{"compound": "KNaMgF4", "space_group": "I4mm", "system": "-3.6% biaxial strain in the (001) plane", "method": "DFT (PBEsol)", "a-axis length [angstrom]": 3.781, "unit-cell edge length c [angstrom]": 12.80, "theoretical density [g/cm^3]": 2.946, "mean nearest-neighbor separation [angstrom]": 2.095, "shortest K nearest-neighbour distance [angstrom]": 2.459, "ε_zz (z normal to the (001) plane) [%]": 2.363}
{"compound": "NbRu2Ta", "space_group": "P4/mmm, tetragonal", "system": "-0.8% biaxial strain in the (001) plane", "method": "DFT (PBEsol)", "mean density of states in a window of roughly ±0.2 eV centred on E_F [states/eV per atom]": 0.863, "avg. Fermi velocity v_F [10⁵ m/s]": 4.084, "avg. in-plane stress (+ = tension) [GPa]": -2.655}
{"compound": "Al", "space_group": "Fm-3m, cubic", "method": "DFT (PBE)", "volume per atom [Å³ per atom]": 16, "experiment": "volume = 16.60 Å³/atom (diffraction)"}
{"compound": "Na3Y3Se5S", "space_group": "Cm", "system": "at 4 GPa", "method": "PBE0@PBE", "calculated electronic band gap [eV]": 3.4}
{"compound": "LuO7Si2Y", "space_group": "C2, monoclinic", "method": "DFT (PBEsol)", "hole effective mass m_h* harmonically averaged over directions [m₀]": 2.529, "Voigt–Reuss–Hill shear modulus [GPa]": 63.55, "isotropic Young's modulus in the Voigt–Reuss–Hill (VRH) scheme [GPa]": 167.2}
{"compound": "C", "space_group": "R-3m, rhombohedral", "system": "started as R-3m (form 1)", "method": "GFN1-xTB (tight binding)", "total energy with respect to the P63/mmc structure [meV per atom]": 1.04}
{"compound": "Al5As2P3", "space_group": "R3m, rhombohedral", "method": "DFT (PBEsol)", "theoretical density [g/cm^3]": 2.928, "mean nearest-neighbor separation [angstrom]": 2.386, "a-axis length [angstrom]": 3.927, "unit-cell edge length c [angstrom]": 48.10, "mean distance d_avg of the 4 nearest atoms from the Al site [angstrom]": 2.405}
{"compound": "zinc-blende SiGe", "space_group": "F-43m", "method": "GW (G0W0@PBE)", "calculated E_g (direct) [eV]": 2.591}
{"compound": "AlC2Mo3 MAX phase", "system": "-2.4% biaxial strain in the (0001) plane", "method": "PET-OMAD-S (machine-learned potential)", "strain energy E_s [meV per atom]": 13.45, "avg. in-plane stress (+ = tension) [GPa]": -7.584}
{"compound": "MnP-type NiSi", "space_group": "Pnma", "system": "-0.5% biaxial strain in the (100) plane", "method": "DFT-LDA", "volume per atom [Å³ per atom]": 11, "experiment": "unstrained NiSi (Pnma): volume = 12.09 Å³/atom (diffraction)"}
{"compound": "Cd5HgS3Se3", "space_group": "P3m1", "method": "MACE-MPA-0 (machine-learned potential)", "Voigt–Reuss–Hill shear modulus [GPa]": 13.27, "isotropic Young's modulus in the Voigt–Reuss–Hill (VRH) scheme [GPa]": 36.18, "stiffness matrix element C11 [GPa]": 66.76, "stiffness matrix element C12 [GPa]": 34.90, "stiffness matrix element C13 [GPa]": 30.10, "stiffness matrix element C33 [GPa]": 72.98}
{"compound": "CdTe2Zn", "space_group": "P-4m2, tetragonal", "system": "+0.8% uniaxial strain along [001]", "method": "MS2", "hole effective mass m_h* harmonically averaged over directions [m₀]": 0.201, "strain energy E_s [meV per atom]": 0.188, "tension-positive uniaxial stress [GPa]": 0.269}
{"compound": "Cu8Ge2HfSr", "space_group": "Cmmm, orthorhombic", "method": "PET-OMAD-S (machine-learned potential)", "Voigt–Reuss–Hill shear modulus [GPa]": 49.17, "isotropic Young's modulus in the Voigt–Reuss–Hill (VRH) scheme [GPa]": 129.4}
{"compound": "3R-CuO2Sc", "system": "+1.2% uniaxial strain along [0001]", "method": "DFT (PBEsol)", "remark": "without LO-TO splitting", "maximum zone-center phonon frequency (no LO-TO splitting) [cm-1]": 677}
{"compound": "Bi2GeTe4", "system": "two-dimensional (2D) nanosheet", "method": "r2SCAN meta-GGA", "remark": "doubtful", "ionisation energy [eV]": 5.4}
{"compound": "O6Sc2TiY", "space_group": "P4/mmm, tetragonal", "method": "DFT (PBEsol)", "enthalpy of formation [eV/atom]": -2.6}